* TaNbW2Se8 in Pm: PET-OMAD-S (machine-learned potential) wavenumber of the lowest-lying optical phonon at the Brillouin zone centre (negative if imaginary) 63.41 cm-1
* AlRu<sub>2</sub>BiO<sub>6</sub> in No. 146: PET-OMat-S (machine-learned potential) elastic constant C<sub>44</sub> 45.55 GPa, VRH Poisson's ratio 0.395, polycrystalline longitudinal elastic wave velocity v<sub>l</sub> 5.672 km s⁻¹, transverse acoustic velocity v<sub>T</sub> in polycrystalline form 2.364 km s⁻¹, Debye temperature from elastic wave velocities 351.5 K
* BaAgAs in P63/mmc, -0.75% uniaxial strain along [0001]: PBE atomic volume 28 Å3/atom; vs observed: unstrained BaAgAs (P63/mmc): volume = 27.32 Å³/atom (diffraction)
* TaGe in No. 194: revTPSS electronic DOS in a window of about ±0.2 eV centered on the Fermi energy 0.889 states/eV per atom, average electron speed at the Fermi level 3.819 10⁵ m/s
* chalcopyrite MgSiN<sub>2</sub>, at 2.5 GPa: LAK atomic volume 10 Å3/atom
* BN in No. 187, started as P-6m2: LDA atomic volume 9 Å3/atom; vs observed: BN (F-43m): volume = 5.91 Å³/atom (diffraction)
* CaHF in No. 216: PET-MAD-S 1.6 (machine-learned potential) atomic volume 13 Å3/atom
* MnCo<sub>4</sub>Fe<sub>5</sub> in No. 123: LDA atomic volume 10 Å3/atom
* beta-tin Si: LAK electronic DOS in a window of about ±0.2 eV centered on the Fermi energy 0.317 states/eV per atom, average electron speed at the Fermi level 13.45 10⁵ m/s, free-carrier plasma energy averaged over all directions 10.63 eV, ω<sub>p</sub> (basal plane) 10.40 eV, intraband plasma energy for polarisation parallel to the c axis 11.09 eV, directionally averaged resistivity–mean free path product 6.641 10⁻¹⁶ Ω m²
* CaBa<sub>2</sub>B<sub>2</sub>O<sub>6</sub> in No. 12, -1% biaxial strain in the (001) plane: HSEsol calculated bandgap 5.7 eV
* ordered NaBr<sub>0.75</sub>Cl<sub>0.25</sub> in No. 221, at 2 GPa: BLYP calculated bandgap 4.6 eV
* MgLi<sub>6</sub>F<sub>8</sub> in No. 225, +1% biaxial strain in the (110) plane: HSE06@PBE calculated bandgap 10.6 eV